{"formula": "ordered Mg3In0.5Al0.5", "sg": "P4/mmm, no. 123", "xc": "mBEEF", "remark": "doubtful: it includes the strain energy of another functional's geometry", "heat of formation [eV/atom]": -0.05}
{"formula": "LaCdPO", "sg": "R-3m, no. 166", "xc": "DFT-HSE06", "remark": "doubtful: it includes the strain energy of another functional's geometry", "heat of formation [eV/atom]": -1.92}
{"formula": "YMnPtP2", "sg": "I-4m2, no. 119", "xc": "DFT-PBEsol", "heat of formation [eV/atom]": -0.95}
{"formula": "ZrTaGaC", "sg": "P3m1, no. 156", "xc": "DFT-PBEsol", "heat of formation [eV/atom]": -0.72}
{"formula": "RbPbTe2", "sg": "I4/mcm", "xc": "PET-OMat-S (machine-learned potential)", "heat of formation [eV/atom]": -0.55}
{"formula": "C6H4BCl3N2Se", "sg": "C2/m, no. 12", "xc": "HSE06+D3(BJ)", "heat of formation [eV/atom]": -0.21}
{"formula": "Ca2HfGeO6", "sg": "I4/m, no. 87", "xc": "MACE-MPA-0 (machine-learned potential)", "heat of formation [eV/atom]": -2.96}
{"formula": "TaNb2Mn3", "sg": "I4/mmm, no. 139", "xc": "DFT-PBEsol", "heat of formation [eV/atom]": -0.20}
{"formula": "ferroelectric LiTaO3", "xc": "DFT-HSE06", "heat of formation [eV/atom]": -2.83, "observed": "formation enthalpy -1416 kJ/mol (rhombohedral, powder, 298 K, oxide melt solution calorimetry with thermochemical cycle)"}
{"formula": "CuInNiSn2", "sg": "P3m1, no. 156", "xc": "LAK", "remark": "doubtful: it includes the strain energy of another functional's geometry", "heat of formation [eV/atom]": 0.16}
{"formula": "AlFeNi2C", "sg": "P4/mmm, no. 123", "xc": "MS1", "remark": "doubtful: it includes the strain energy of another functional's geometry", "heat of formation [eV/atom]": -0.15}
{"formula": "TaCo4Al5", "sg": "P4/mmm", "xc": "r²SCAN+rVV10", "heat of formation [eV/atom]": -0.48}